compound, space group, system, method, remark, result, experiment
CdHgZn2S4, P3m1, "As substituting for S (next to 1 Hg and 3 Zn), under +2.4% of biaxial strain in the (0001) plane, 6.25% As", GGA-PBEsol, -, a-axis lattice constant 4.039 Å; unit-cell edge length c 12.95 Å; average of the 4 shortest interatomic distances from the doping site 2.467 Å; volume change per atom 0.627 %, -
cubic CdTe, -, -, GGA-PBE, -, a-axis lattice constant 6.619 Å; volumetric mass density 5.496 g/cm^3; nearest-neighbor distance averaged over all atoms 2.866 Å; min. internuclear distance 2.866 Å, "a = 6.47 Å (zincblende, 300 K), density 5.85 g/cm³ (cubic)"
MoFe2B4, Immm, -, GGA-PBE, -, a-axis lattice constant 2.983 Å; b 3.099 Å; unit-cell edge length c 12.61 Å; volumetric mass density 7.151 g/cm^3; nearest-neighbor distance averaged over all atoms 1.947 Å; min. internuclear distance 1.787 Å, "a = 2.987, b = 3.097, c = 12.75 Å (single crystal, 293 K, single-crystal X-ray diffraction, on the paper's own axes)"
Cd2HgTe3, "I-4m2, No. 119", "Bi dopant on a Te site (Bi_Te) (next to 4 Cd), sublattice concentration 1/15", GGA-PBEsol, -, a-axis lattice constant 4.604 Å; unit-cell edge length c 19.47 Å; average of the 4 shortest interatomic distances from the doping site 2.811 Å; volume change per atom 0.273 %, -
ZnZrF6, Fm-3m, "O substituting for F, 16.7% O", r²SCAN, -, a-axis lattice constant 8.094 Å; average of the 2 shortest interatomic distances from the doping site 2.017 Å; volume change per atom 1.475 %, -
In3Ga2AsSb4, "R3m, No. 160", "Pb dopant on an In site (Pb_In) (site 1 of 3), 11.1% Pb substitution", GGA-PBEsol, -, a-axis lattice constant 4.461 Å; unit-cell edge length c 54.66 Å; average of the 4 shortest interatomic distances from the doping site 2.894 Å; volume change per atom 1.167 %, -
SnBi4Te7, "P-3m1, No. 164", -, rev-vdW-DF2, -, a-axis lattice constant 4.438 Å; unit-cell edge length c 24.13 Å, "a = 4.392, c = 23.99 Å"
L12 ZnPt3, Pm-3m, -, GGA-PBE, -, a-axis lattice constant 3.926 Å; volumetric mass density 17.85 g/cm^3; nearest-neighbor distance averaged over all atoms 2.776 Å; min. internuclear distance 2.776 Å, a = 3.893 Å (AuCu3 I type (L1_2))
Li2Zn2PAs, "R3m, No. 160", "S dopant on a P site (S_P), biaxial ε∥ = +1.2% in (0001) ({111} in cubic indices), 1/4 substitution", GGA-PBE, -, a-axis lattice constant 4.196 Å; unit-cell edge length c 20.27 Å; average of the 8 shortest interatomic distances from the doping site 2.589 Å; volume change per atom 0.355 %, -
zinc-blende GaSb, F-43m, -, GGA-PBE, -, a-axis lattice constant 6.216 Å, "a = 6.096 Å (zincblende, 300 K)"
NaCrSe2, "R-3m, No. 166", -, GGA-PBE, -, a-axis lattice constant 3.777 Å; unit-cell edge length c 20.48 Å, "a = 3.729 Å (α-NaFeO2 type, hexagonal axes)"
TiNbGe2, "Amm2, No. 38", "Ag dopant on a Ti site (Ag_Ti), 25% Ag substitution", GGA-PBEsol, -, a-axis lattice constant 8.154 Å; b 2.957 Å; unit-cell edge length c 5.448 Å; average of the 12 shortest interatomic distances from the doping site 2.877 Å; volume change per atom 1.455 %, -
CoNiSi4, "I4_1/amd, No. 141", -, GGA-PBEsol, -, a-axis lattice constant 5.330 Å; unit-cell edge length c 10.68 Å; volumetric mass density 5.035 g/cm^3; nearest-neighbor distance averaged over all atoms 2.302 Å; min. internuclear distance 2.299 Å, -
InAl5As6, "Cm, No. 8", -, GGA-PBEsol, -, a-axis lattice constant 15.07 Å; b 4.056 Å; unit-cell edge length c 9.676 Å; β angle of the conventional unit cell 105.8 deg, -
InGa4AlSb6, "P3m1, No. 156", "Cd dopant on a Ga site (Cd_Ga) (site 4 of 4), sublattice concentration 1/12", GGA-PBE, -, a-axis lattice constant 4.461 Å; unit-cell edge length c 21.86 Å; average of the 4 shortest interatomic distances from the doping site 2.813 Å; volume change per atom 0.714 %, -
CsSbO3, "Pm-3m, No. 221", "Sn dopant on a Sb site (Sn_Sb), sublattice concentration 1/8", r²SCAN, -, a-axis lattice constant 4.145 Å; average of the 6 shortest interatomic distances from the doping site 2.149 Å; volume change per atom 0.901 %, -
InAlBN3, Cm, "Si substituting for N (site 1 of 6), 8.33% Si", GGA-PBEsol, -, a-axis lattice constant 13.34 Å; b 2.791 Å; unit-cell edge length c 8.270 Å; average of the 4 shortest interatomic distances from the doping site 2.317 Å; volume change per atom 6.555 %, -
GeSi2, "Imm2, No. 44", -, r²SCAN, -, a-axis lattice constant 3.899 Å; b 11.68 Å; unit-cell edge length c 5.504 Å; volumetric mass density 3.412 g/cm^3; nearest-neighbor distance averaged over all atoms 2.369 Å; d_min (non-H atoms only) 2.352 Å, -
ScInN2, P-3m1, -, GGA-PBEsol, -, a-axis lattice constant 3.232 Å; unit-cell edge length c 15.75 Å, -
In3GaAlP5, "R3m, No. 160", "Sb dopant on a Ga site (Sb_Ga), sublattice concentration 1/4", GGA-PBEsol, -, a-axis lattice constant 4.081 Å; unit-cell edge length c 49.22 Å; average of the 4 shortest interatomic distances from the doping site 2.636 Å; volume change per atom 1.554 %, -
KBi2, Fd-3m, -, r²SCAN, "doubtful: the k-mesh, or the interpolation on it, may be too coarse", a-axis lattice constant 9.493 Å, a = 9.52 Å (cF24)
Ru8CuAl7, I4/mmm, -, r²SCAN, -, a-axis lattice constant 8.430 Å; unit-cell edge length c 5.941 Å, -
HfSnSe4, "P2/m, No. 10", -, r²SCAN+D3(BJ), -, a-axis lattice constant 6.195 Å; b 3.776 Å; unit-cell edge length c 6.644 Å; volumetric mass density 6.552 g/cm^3; nearest-neighbor distance averaged over all atoms 2.675 Å; β angle of the conventional unit cell 91.52 deg, -
Ge6STe5, "P1, No. 1", "In dopant on a Ge site (In_Ge) (site 1 of 6), sublattice concentration 1/12", GGA-PBEsol, -, a-axis lattice constant 4.142 Å; b 7.231 Å; unit-cell edge length c 10.96 Å; average of the 6 shortest interatomic distances from the doping site 3.006 Å; volume change per atom 0.200 %, -
Hf2Zr3N5, "R-3m, No. 166", "O dopant on a N site (O_N) (site 3 of 3), 20% O substitution", GGA-PBEsol, -, a-axis lattice constant 3.199 Å; unit-cell edge length c 39.39 Å; average of the 6 shortest interatomic distances from the doping site 2.305 Å; volume change per atom -0.010 %, -
MoSnSi, "P3_212, No. 153", "Al dopant on a Sn site (Al_Sn), 11.1% Al substitution", GGA-PBEsol, -, a-axis lattice constant 4.902 Å; unit-cell edge length c 6.933 Å; average of the 10 shortest interatomic distances from the doping site 2.696 Å; volume change per atom -1.353 %, -
TaMoS2Te2, "P-6m2, No. 187", "Sc dopant on a Mo site (Sc_Mo), sublattice concentration 1/4", rev-vdW-DF2, -, a-axis lattice constant 3.435 Å; unit-cell edge length c 13.01 Å; average of the 6 shortest interatomic distances from the doping site 2.566 Å; volume change per atom 2.237 %, -
Ca2AuAs, "Immm, No. 71", "Na dopant on a Ca site (Na_Ca), 6.25% Na-doped, at a (110) biaxial strain of -3% (ordered structure's axes)", GGA-PBEsol, -, a-axis lattice constant 4.904 Å; b 5.129 Å; unit-cell edge length c 6.936 Å; average of the 14 shortest interatomic distances from the doping site 3.243 Å; volume change per atom -0.464 %, -
Nb2Cr2CN, "P4mm, No. 99", -, GGA-PBEsol, -, a-axis lattice constant 3.038 Å; unit-cell edge length c 7.217 Å, -
ScAlSe3, "P3m1, No. 156", -, r²SCAN+D3(BJ), -, a-axis lattice constant 3.854 Å; unit-cell edge length c 9.490 Å; volumetric mass density 4.201 g/cm^3; nearest-neighbor distance averaged over all atoms 2.462 Å; average layer-to-layer distance 9.490 Å, -
famatinite Cu3SbS4, I-42m, -, r²SCAN, -, a-axis lattice constant 5.370 Å; unit-cell edge length c 10.74 Å, a = 5.38 Å (X-ray powder photographs)
CdInGaSe4, "I-4, No. 82", -, GGA-PBE, -, a-axis lattice constant 5.859 Å; unit-cell edge length c 11.57 Å, -